Computed values

Compound; Space group; Case; Method; Remark; Calculated band gap [eV]; lab value
ordered Sc₄.₅In₁.₅N; P3̄m1, no. 164; -; HISS; -; 0.0; -
GeHfO₈Si₂; I4̄m2, no. 119; -; HSE06 hybrid DFT; -; 3.3; -
Al₆AsN₂P₃; P3m1, no. 156; +2% (0001) biaxial strain; r2SCAN meta-GGA; doubtful: the gap is so narrow that the bands may be crossed or inverted; 0.1; -
Bi₃O₂S₃; I4/mmm, no. 139; -; HSE06+D3(BJ); -; 0.8; -
HgF; I4/mmm; -; HSE06+D3; -; 2.5; -
HInS; Pm, no. 6; +2% [001] uniaxial strain, lateral dimensions fixed; HSE06+D3; -; 2.4; -
CaTe; Pm-3m; at 1.5 GPa; HSE06 hybrid DFT; -; 0.3; CaTe (Fm-3m) at ambient pressure: optical gap = 4.1 eV
ordered Hf₀.₅Ti₀.₅O₂; P4̄2₁m, no. 113; +1.6% (001) biaxial strain; HSE06 hybrid DFT; -; 3.9; Hf0.5Ti0.5O2 (orthorhombic, Pbcn): optical gap = 3.42 eV (film, as deposited, indirect allowed transition, XPS Hf:Ti 0.48:0.52, optical absorption)
PtNi3Si4; Cmc21; +1.5% shear strain between [100] and [010]; DFT (PBEsol); -; 0.0; -
CsAuTe; Cmcm; -; HSE06 hybrid DFT; -; 2.5; -
Ge₃Y₅; P6₃/mcm, no. 193; 6 GPa; WC; -; 0.0; Ge3Y5 (P63/mcm) at ambient pressure: band gap = 0 eV (metallic, no gap)
MgO₃Zn₂; P3m1, no. 156; +2.4% [112̄0] uniaxial strain, lateral dimensions fixed; r2SCAN meta-GGA; -; 1.6; MgO3Zn2 (alloy, P63mc): band gap = 3.99 eV (film, optical transmission)